Within r2SCAN, orthorhombic Ge3O2Sr7 in Cmmm is found to have a largest atomic moment of 0.17 μB, a magnetisation of 0.00 T, a size of the spin polarisation at Fermi level of 0.00 % and a lead of parallel spins over the best other order of -17 meV per magnetic atom.
Within r2SCAN, inverse spinel nickel manganite in Imma is found to have a largest atomic moment of 3.77 μB, a magnetisation of 0.96 T and a lead of parallel spins over the best other order of -80 meV per magnetic atom. Experiment gives NiMn2O4 (spinel, Fd-3m) a saturation moment per atom of 0.25 μB.
Within r2SCAN+rVV10, Hg8Cd7VTe8S8 in P1 (remark: the magnetic order is undecided) is found to have a largest atomic moment of 2.34 μB, a magnetisation of 0.04 T and a lead of parallel spins over the best other order of 1 meV per magnetic atom.
Within r2SCANh, Sr23Sn4VO32 in Cmmm (remark: the magnetic order is undecided) is found to have a largest atomic moment of 2.40 μB and a magnetisation of 0.03 T.
Within r2SCAN, tetragonal Ba24O40RhSn7 in I-4 (remark: the magnetic order is undecided) is found to have a largest atomic moment of 0.44 μB, a magnetisation of 0.01 T and a lead of parallel spins over the best other order of 0.0 meV per magnetic atom.
Ca16Zr15WO48 in P-1 was studied in PBEsol (remark: the magnetic order is undecided), where its largest atomic moment equals 0.71 μB, its magnetisation equals 0.02 T, its size of the spin polarisation at Fermi level equals 100 % and its lead of parallel spins over the best other order equals -3 meV per magnetic atom.
Within r2SCAN, tetragonal In2NTi6 in P4/mmm (remark: the magnetic order is undecided) is found to have a largest atomic moment of 1.07 μB, a magnetisation of 0.38 T, a size of the spin polarisation at Fermi level of 2 % and a lead of parallel spins over the best other order of 2 meV per magnetic atom.
Within r2SCAN+U, triclinic Mo7O56P16Rh in P-1 (remark: the magnetic order is undecided) is found to have a largest atomic moment of 1.15 μB, a magnetisation of 0.10 T and a lead of parallel spins over the best other order of -1 meV per magnetic atom.
rhombohedral AsNaNiO4 in R-3 was studied in PBEsol, where its largest atomic moment equals 1.52 μB, its magnetisation equals 0.00 T and its lead of parallel spins over the best other order equals -21 meV per magnetic atom.
Within r2SCANh, rhombohedral Al15MoO32Zn8 in R-3m (remark: the magnetic order is undecided) is found to have a largest atomic moment of 1.68 μB and a magnetisation of 0.07 T.
Within r2SCAN, tetragonal Al2CePd5 in I4/mmm (remark: the magnetic order is undecided) is found to have a largest atomic moment of 0.80 μB, a magnetisation of 0.00 T and a size of the spin polarisation at Fermi level of 0.00 %. When it is measured, the saturation moment per atom is 0.25 μB (tetragonal ZrNi2Al5-type, single crystal, in a saturating field, 0.3 K, capacitive Faraday magnetometry).
trigonal CrSeTe in P3m1 was studied in r2SCAN+rVV10, where its largest atomic moment equals 2.75 μB, its magnetisation equals 0.41 T, its size of the spin polarisation at Fermi level equals 37 % and its lead of parallel spins over the best other order equals 11 meV per magnetic atom.